First-principles data

According to DFT-HSE06, ZnAsP (R3m) has a computed band gap of 0.00 eV.

According to DFT-PBEsol, scheelite-type BaWO4 (I41/a) has a computed band gap of 4.66 eV.

According to DFT-HSE06, Nb₆TlIn (Pm3̄) (superlattice with 1/1 periodicity) has a computed band gap of 0.00 eV.

At the OFR2 level, dimolybdenum carbide (P3̄m1) shows a computed band gap of 0.00 eV. When MoC0.5 (alloy, β, hexagonal, P63/mmc) is measured, the band gap is 0 eV (a metal, no gap).

According to DFT-r2SCAN, Y8ON (P-1) (2 + 2 superlattice) has a computed band gap of 0.00 eV.

According to DFT-HSE06, cubic antiperovskite Sr₃SiO has a computed band gap of 0.29 eV. Experiment gives Sr3SiO (Pnma) a band gap of 0.84 eV (powder, diffuse reflectance).

According to PBE0, ordered CaMgTa₀.₅Nb₀.₅N₃ (C2) (superlattice with 1/1 periodicity) has a computed band gap of 3.07 eV.

At the DFT-PBEsol level, Cr4BC (P4/nbm) (1 + 1 superlattice) shows a computed band gap of 0.00 eV.